Compound  Symmetry  System  Functional  Remark  Conduction band minimum below the vacuum level [eV]  experiment
CsICl2  R-3m  (10-10) surface, 7.2 Å film  DFT (LDA)  -  4.04  -
GeBi2Te4  -  isolated sheet, +3% in-plane biaxial strain  HSE06@PBE  doubtful  4.56  -
TaIrS4  Pmn21  sheet, 2 layers  PBE0@PBE  doubtful: the step to a band edge, which was taken from another method's bands, may not hold here  4.70  -
GaInN2  P3m1  (11-20) surface plane, film 10.1 angstroms in thickness  AM05  -  4.55  -
chalcopyrite GaAgS2  -  (110) surface plane, film 6.1 angstroms in thickness  DFT (r2SCAN)  -  3.82  -
SnS2  Fd-3m  (001) surface, 10.4 Å film  DFT (PBEsol)  -  5.11  SnS2 (2H polytype, hexagonal layered, P-3m1): electron affinity = 4.16 eV (single crystal, (001) face, 300 K, IPES and XPS secondary electron cut-off)
rock-salt CaSe  Fm-3m  (001) surface, 8.8 Å film  DFT (LDA)  -  2.89  CaSe (Fm-3m): electron affinity = 2.32 eV (temperature dependence of conductivity and thermionic emission)
Ge  Cmcm  (001) surface, 13.2 Å film, hydrogen-capped  DFT (PBEsol)  doubtful: the k-points may have missed a band edge, or a crossing of bands  3.88  -
AlCl3  -  Se_Cl in a sheet, +1% in-plane biaxial strain, 16.7% Se doping  DFT (LDA)  doubtful  6.39  -
CdCaBr4  -  isolated sheet  DFT (LDA)  -  4.52  -
AlGaP2  P3m1  (11-20) surface plane, film 9.7 angstroms in thickness  PBE0@PBE  -  3.43  -
antifluorite Li2Se  -  (111) surface plane, film 10.3 angstroms in thickness  SCAN  -  1.04  -